Computed values

[DFT-r2SCAN] KNp3O9 (Pm, monoclinic): volume = 17.8 Å³/atom
[DFT-r2SCAN] CaRhCuSi2 (I-4m2, tetragonal): volume = 16.3 Å³/atom
[r²SCAN+rVV10] C12H19O4P (P2_1, monoclinic): volume = 8.9 Å³/atom
[DFT-r2SCAN] Zr6PtSn (Pm-3): volume = 21.1 Å³/atom
[r²SCAN+U] alpha-Co2P2O7 (P21/c): volume = 11.1 Å³/atom; vs measured: Co2P2O7 (C2/m): volume 11.36 Å³/atom (298 K, diffraction)
[DFT-r2SCAN] UB12H12 (P31c, trigonal): volume = 9.2 Å³/atom
[r²SCAN+rVV10] Sr6S5 (C2/m, monoclinic): volume = 29.7 Å³/atom
[r²SCAN+rVV10] Ag2(SH)Cl (P4mm, tetragonal): volume = 18.1 Å³/atom
[DFT-r2SCAN] Y2Ni2Zn15 (R-3m, rhombohedral): volume = 15.0 Å³/atom
[DFT-r2SCAN] Sr3Fe2Cu2As4 (P2/c, monoclinic): volume = 21.9 Å³/atom
[DFT-r2SCAN] RbCoIrS3 (P2_1/m, monoclinic): volume = 21.3 Å³/atom
[DFT-r2SCAN] La2Pd5Si2 (P4/mmm, tetragonal): volume = 18.5 Å³/atom
[DFT-r2SCAN] InGa6 (P4/nbm, tetragonal): volume = 19.6 Å³/atom
[DFT-r2SCAN] FeCo (Cm, monoclinic): volume = 11.4 Å³/atom; vs measured: FeCo (Pm-3m): volume 11.66 Å³/atom (diffraction)
[DFT-r2SCAN] La4Ru (I41/amd): volume = 34.6 Å³/atom
[r²SCAN+U] CeIn2GaBr6 (P2_1/c, monoclinic): volume = 35.5 Å³/atom
[r²SCAN+rVV10] LiCl·2H2O (P21/c): volume = 9.6 Å³/atom
[r²SCAN+rVV10] Cs2Rb3TlBr6 (C2/m, monoclinic): volume = 41.6 Å³/atom
[DFT-r2SCAN] CaMg2In4 (I4/mmm, tetragonal): volume = 24.9 Å³/atom
[r²SCAN+rVV10] Ba8IrO2 (C2/m, monoclinic): volume = 48.3 Å³/atom
[DFT-r2SCAN] HfPt2Cu (P4/mmm, tetragonal): volume = 15.8 Å³/atom
[DFT-r2SCAN] Ba2CeRhO6 (Fm-3m, cubic): volume = 14.9 Å³/atom
[r²SCAN+U+rVV10] NaCrGe2Cl8 (P-1, triclinic): volume = 24.3 Å³/atom
[DFT-r2SCAN] Nb5W4Fe (P4/mmm, tetragonal): volume = 16.4 Å³/atom
[DFT-r2SCAN] TlCu6S4 (I4/mmm, tetragonal): volume = 16.7 Å³/atom
[DFT-r2SCAN] Ag2BiF5 (Pnma, orthorhombic): volume = 14.3 Å³/atom
[r²SCAN+U] FeW(PO4)2 (P21/m): volume = 12.0 Å³/atom
[r²SCAN+U] LaCuTa2O7Cl (P4/mmm, tetragonal): volume = 14.7 Å³/atom
[DFT-r2SCAN] BaHf4(PO4)6 (R-3): volume = 14.7 Å³/atom
[r²SCAN+rVV10] Cs2NaEuBr6 (Fm-3m): volume = 36.1 Å³/atom
[DFT-r2SCAN] Ca3Ni2Sn7 (Cmmm, orthorhombic): volume = 24.1 Å³/atom
[r²SCAN+U] K2Ni(H2P2O7)2·2H2O (P-1, triclinic): volume = 11.4 Å³/atom; vs measured: volume 11.48 Å³/atom (293 K, diffraction)